Co3Ni3Sn4Te3S (space group Cm) was studied in SevenNet-l3i5 (machine-learned potential), where its atomic volume equals 19 Å3/atom.
TiCoGe (space group P-62m, No. 189) was studied in PET-OMat-S (machine-learned potential), where its atomic volume equals 14 Å3/atom.
Within vdW-DF-cx, Na5InSe2S2 (space group P21) is found to have an atomic volume of 25 Å3/atom.
Hf<sub>2</sub>TeSe<sub>3</sub> (space group P-3m1, No. 164) was studied in PBE+D3(BJ), where its atomic volume equals 25 Å3/atom.
Within PBE+D3(BJ), BiVC<sub>2</sub> (space group P3m1, No. 156) is found to have an atomic volume of 15 Å3/atom.
ZrTiNbN<sub>3</sub> (space group Imm2, No. 44) was studied in PET-OMAD-S (machine-learned potential), where its atomic volume equals 11 Å3/atom.
Within r2SCAN, SnPb<sub>3</sub>CGe<sub>3</sub> (space group Amm2, No. 38) is found to have an atomic volume of 27 Å3/atom.
Within PET-OMat-S (machine-learned potential), InGa<sub>5</sub>AsSb<sub>5</sub> (space group Cm, No. 8) is found to have an atomic volume of 30 Å3/atom.
In6C3Te2S (space group Cm) was studied in revPBE+D3(BJ), where its atomic volume equals 23 Å3/atom.
InCu<sub>3</sub>O<sub>2</sub> (space group R-3m, No. 166) was studied in PBEsol, where its atomic volume equals 15 Å3/atom.
SnPbTe<sub>2</sub> (space group P4/mmm, No. 123) was studied in PBE, where its atomic volume equals 34 Å3/atom.
LiPd<sub>2</sub>Sn (space group Fm-3m, No. 225) was studied in PBEsol, where its atomic volume equals 15 Å3/atom. When it is measured, the volume is 15.36 Å³/atom (diffraction).
Zn<sub>3</sub>STe<sub>2</sub> (space group C222, No. 21) was studied in PET-MAD-S 1.6 (machine-learned potential), where its atomic volume equals 25 Å3/atom.
Within LDA, orthorhombic germanium(II) sulfide (space group Pnma, No. 62) is found to have an atomic volume of 19 Å3/atom. Experiment gives it a volume of 20.48 Å³/atom (diffraction).
HfZrC<sub>2</sub> (space group P4/mmm, No. 123) was studied in r2SCAN, where its atomic volume equals 13 Å3/atom.
LuNi<sub>4</sub>P<sub>2</sub> (space group P4<sub>2</sub>/mnm, No. 136) was studied in PBEsol, where its atomic volume equals 12 Å3/atom.
PbSi<sub>3</sub>C<sub>3</sub>Sn (space group R3m, No. 160) was studied in optB88-vdW, where its atomic volume equals 16 Å3/atom.
LuTiB<sub>2</sub>O<sub>6</sub> (space group R-3, No. 148) was studied in PBE, where its atomic volume equals 10 Å3/atom.
Within PET-OMAD-S (machine-learned potential), Ge3SSeTe (space group Cm) is found to have an atomic volume of 23 Å3/atom.
Ge<sub>4</sub>TeSe<sub>3</sub> (space group R3m, No. 160) was studied in r2SCAN (remark: doubtful: it relaxed to a cell whose proportions differ from the given one's by over 8%), where its atomic volume equals 25 Å3/atom.
CaZnCu4 (space group P-6m2) was studied in LDA, where its atomic volume equals 14 Å3/atom.
Y3LuAl2O9 (space group P31m) was studied in MACE-MPA-0 (machine-learned potential), where its atomic volume equals 13 Å3/atom.
Within r2SCAN+rVV10, diarsenic triselenide (space group C2/m, No. 12) is found to have an atomic volume of 24 Å3/atom. Experimentally, it has a volume of 23.13 Å³/atom (diffraction).
Within LDA, Zn<sub>2</sub>Cd<sub>6</sub>S<sub>3</sub>Se<sub>5</sub> (space group Cm, No. 8) is found to have an atomic volume of 24 Å3/atom.
Ta<sub>3</sub>NbV<sub>2</sub>N<sub>6</sub> (space group P3, No. 143) was studied in RPBE, where its atomic volume equals 11 Å3/atom.
SnPbS<sub>2</sub> (space group P4/mmm, No. 123) was studied in PW91, where its atomic volume equals 26 Å3/atom.
ditantalum pentoxide (space group Cmmm, No. 65) was studied in SevenNet-l3i5 (machine-learned potential), where its atomic volume equals 14 Å3/atom. Experimentally, Ta2O5 (Pmmm) has a volume of 12.73 Å³/atom (diffraction).
Within optB88-vdW, Al3InN4 (space group Cmmm) is found to have an atomic volume of 10 Å3/atom.
WGeSi (space group I4mm, No. 107) was studied in PET-OMAD-S (machine-learned potential), where its atomic volume equals 14 Å3/atom.
Within PBE+D3(BJ), Sb<sub>2</sub>STe<sub>2</sub> (space group R3m, No. 160) is found to have an atomic volume of 28 Å3/atom.
CuPbO<sub>2</sub> (space group P4mm, No. 99) was studied in rev-vdW-DF2, where its atomic volume equals 15 Å3/atom.
Within MACE-MPA-0 (machine-learned potential), CePtSi2 (space group Cmcm) is found to have an atomic volume of 19 Å3/atom. In experiments on it, the volume is 18.99 Å³/atom (diffraction).